DFT results

MnSO4 [Cmcm]; vdW-DF3-opt2 (remark: in its own antiferromagnetic order); magnetization M: 0.00 μB/atom
C15 YAl2; HSE; C33: 187 GPa; C44: 61.3 GPa; C66: 61.3 GPa
Ni2MnIn [Fm-3m]; vdW-DF-cx; V/N: 13.3 Å3/atom [measured: volume 13.96 Å³/atom (diffraction)]
LBO (LiB3O5) [Pna21]; r2SCAN+D3; ΔH_f: -2.60 eV per atom [measured: formation enthalpy -1113.7 kcal/mol for Li2B6O10 (polycrystal, 298 K, solution calorimetry)]
orthorhombic Sb2Se3 [Pnma]; r²SCAN; longitudinal velocity of sound: 2.45 km s⁻¹; transverse sound velocity: 1.39 km s⁻¹; Debye temperature: 139 K [measured: Debye temperature 240 K (80 K)]
cubic perovskite KMnF3; rev-vdW-DF2 (remark: in its own antiferromagnetic order); magnetization M: 0.00 μB/atom
Ag2GeS3 [Cmc21]; GGA-PBE; a-axis lattice constant: 11.973 Å; lattice constant b: 7.056 Å; lattice parameter c: 6.547 Å [measured: a = 11.79, b = 7.075, c = 6.342 Å (powder XRD refinement, on the paper's own axes)]
monoclinic ZnAs2; BLYP; a-axis lattice constant: 9.589 Å; lattice constant b: 7.959 Å; lattice parameter c: 8.319 Å; β: 102.55 degrees [measured: a = 9.287, b = 7.691, c = 8.01 Å (X-ray diffraction, on the paper's own axes)]
BaGa2Si2O8 [C2/c]; r2SCANh; theoretical energy band gap: 5.76 eV
Li2ZnSnSe4 [Pc]; HSEsol; ΔH_f: -0.93 eV per atom
α-Cd3P2 [P42/nmc], using the r²SCAN-relaxed structure; r2SCANh; theoretical min. direct gap: 0.82 eV [measured: band gap 0.5 eV]
rock salt EuSe [Fm-3m]; vdW-DF2; C33: 99.2 GPa; C44: 21.4 GPa; C66: 21.4 GPa [measured: C44 22.8 GPa (cubic, 77 K)]